At the PET-MAD-S 1.6 (machine-learned potential) level, cubic Na2YAuBr6 (Fm-3m) shows an average volume per atom of 34.6 Å³/atom.

At the DFT-PBE level, trigonal ordered CdS0.5Te0.5 (P3m1) (ordering with P3m1 symmetry, 38% of pairs unlike) (remark: doubtful: it includes the strain energy of another functional's geometry) shows a configurational energy relative to the ordered P3m1 structure containing 25% unlike pairs of 2.155 meV/atom.

At the PBE+U level, orthorhombic Cs2CrOF4 (Cmcm) shows a maximum site-projected spin moment of 2.090 μB.

According to DFT-PBEsol, monoclinic YInN2 (C2/m) (-2% [100] uniaxial strain) has a calculated E_g (direct) of 0.672 eV.

At the DFT-r2SCAN level, hexagonal tungsten carbide (-1% (0001) biaxial strain) shows a density of states within about 0.2 eV of the Fermi energy of 0.123 states/eV per atom, an E_strain of 6.111 meV/atom and a mean in-plane stress (negative in compression) of -9.546 GPa.

At the DFT-HSE06 level, trigonal selenium (under biaxial strain of +1.6% in the (10-10) plane, other dimensions fixed) shows a calculated energy gap of 0.99 eV. As measured, unstrained Se (grey (trigonal), P3121) has a band gap of 1.8 eV.

According to PBE+D3(BJ), 1T-hafnium diselenide (+0.8% [11-20] uniaxial strain) has a lattice constant a of 3.716 angstrom, a c-axis lattice parameter of 6.073 angstrom, a ρ of 7.655 g/cm^3, a mean NN distance of 2.664 angstrom, a minimum first-shell distance around Hf of 2.664 angstrom and a longest Hf–neighbour distance in the first coordination sphere of 2.671 angstrom. When unstrained HfSe2 (P-3m1) is measured, the density is 7.46 g/cm³. When unstrained HfSe2 (octahedral coordination, P-3m1) is measured, a = 3.748, c = 6.159 Å.

At the GW (G0W0 from PBE) level, wurtzite boron phosphide (+1% (0001) biaxial strain) shows a calculated energy gap of 1.82 eV. As measured, unstrained BP (F-43m) has a band gap of 2.0 eV (300 K).

According to MACE-MPA-0 (machine-learned potential), orthorhombic WTeO6 (Pmma) has an average volume per atom of 14.2 Å³/atom.

At the DFT-PBE level, a freestanding sheet of Ta3Se2S4 (constrained to the Mo3Se2S4 lattice) shows a work function Φ of 5.54 eV.

At the PET-OMat-S (machine-learned potential) level, tetragonal BaPd2Sb2 (P4/mmm) shows an average volume per atom of 25.9 Å³/atom.

According to DFT-r2SCAN, Pt5RuGe2Si (Pm) (-1% biaxial strain in the (100) plane) has a density of states within about 0.2 eV of the Fermi energy of 0.521 states/eV per atom.

According to DFT-PBEsol, GaCl2 (Pnna) has a softest optical mode frequency at q = 0 (negative if unstable) of 16.63 cm-1.

At the DFT-PBE level, Ca2TiSiO6 (P4/mmm) (-0.75% uniaxial strain along [001]) shows a calculated energy gap of 2.19 eV.

According to DFT-PBEsol, rhombohedral InAlO3 (R3m) (-1% (11-20) biaxial strain) has a c-axis lattice parameter of 17.78 angstrom, a ρ of 5.827 g/cm^3, a mean NN distance of 1.927 angstrom, a minimum first-shell distance around Al of 1.868 angstrom, a longest Al–neighbour distance in the first coordination sphere of 1.879 angstrom and an out-of-plane strain normal to (11-20) of 0.992 %.

According to DFT-r2SCAN, orthorhombic ZrTiVSi3 (Amm2) (+0.75% [001]/[010] shear strain) has a mean NN distance of 2.618 angstrom, a minimum first-shell distance around Zr of 2.762 angstrom and a longest Zr–neighbour distance in the first coordination sphere of 2.887 angstrom.

At the PBE+U level, orthorhombic Na2MgVF7 (Imma) shows a lattice constant a of 7.314 angstrom, a b-axis lattice constant of 10.43 angstrom and a c-axis lattice parameter of 7.570 angstrom. Experimentally, it has a = 7.24, b = 10.3, c = 7.45 Å (powder, on the paper's own axes).

According to GFN1-xTB (tight binding), tetragonal Al3P2As (I-4m2) has a c44 of 45.47 GPa, a Poisson's ratio (Hill) of 0.284, a H_V (empirical estimate) of 5.255 GPa, a longitudinal sound speed in the polycrystalline material of 6.414 km s⁻¹, a polycrystalline shear wave velocity of 3.520 km s⁻¹ and a Debye temperature from elastic constants of 420.4 K.

At the SevenNet-l3i5 (machine-learned potential) level, Li2VNbS6 (R3) shows an enthalpy of formation of -0.83 eV per atom.

According to DFT-PBE, trigonal YScInN3 (P3m1) (constrained to the YScGaN3 lattice) has a calculated energy gap of 1.15 eV.

According to DFT-HSE06, orthorhombic scandia (Sc2O3) (Pna2_1) has a calculated E_g (direct) of 6.039 eV. When Sc2O3 (Ia-3) is measured, the band gap is 5.9 eV (single crystal).

At the DFT-PBE level, orthorhombic Fe3CoPt3Ni5 (Pmm2) shows a lattice constant a of 3.687 angstrom, a b-axis lattice constant of 3.695 angstrom, a c-axis lattice parameter of 10.98 angstrom, a ρ of 12.27 g/cm^3, a mean NN distance of 2.557 angstrom and a minimum first-shell distance around Fe of 2.490 angstrom.

According to MACE-MPA-0 (machine-learned potential), trigonal TaW2Mo3C6 (P3m1) has a softest optical mode frequency at q = 0 (negative if unstable) of 54.59 cm-1.

According to DFT-PBE, rock salt lanthanum arsenide (Fm-3m) (under 2 GPa pressure) (remark: doubtful) has a density of states within about 0.2 eV of the Fermi energy of 0.102 states/eV per atom.

According to PBE+U, Sr3V2ReO9 (C2) has a maximum site-projected spin moment of 1.700 μB.

According to DFT (LDA), trigonal ordered Si0.5Ge0.25Sn0.25 (P3m1) (-1.5% (0001) biaxial strain) has a density of states within about 0.2 eV of the Fermi energy of 0.205 states/eV per atom, an E_strain of 4.586 meV/atom and a mean in-plane stress (negative in compression) of -2.034 GPa.

At the PET-OMAD-S (machine-learned potential) level, a freestanding sheet of arsenic tritelluride (As2Te3) (under an in-plane biaxial strain of +4.8%) shows an E_strain of 18.23 meV/atom and an average in-plane stress (tensile positive) of 1.361 N/m.

At the DFT-PBE level, trigonal ordered Cd0.5Mg0.5Te (P3m1) shows a calculated energy gap of 1.24 eV.

According to DFT-PBE, trigonal YLuO3 (P3m1) has a hole eff. mass (directional harmonic avg.) of 0.838 m0, a G_Hill of 40.37 GPa, an E_Hill of 110.9 GPa, a c11 of 251.2 GPa and a c12 of 144.5 GPa.

At the MACE-MPA-0 (machine-learned potential) level, NiPd (P-6m2) shows a G_Hill of 65.06 GPa, an E_Hill of 172.9 GPa, a c11 of 259.6 GPa, a c12 of 137.5 GPa, a c13 of 105.2 GPa and a c33 of 301.9 GPa.

At the DFT-PBE level, hexagonal Li2SeO (P6_3mc) shows an enthalpy of formation of -1.01 eV per atom.

According to rev-vdW-DF2, PbZnSSe (P-6m2) has an average volume per atom of 29.6 Å³/atom.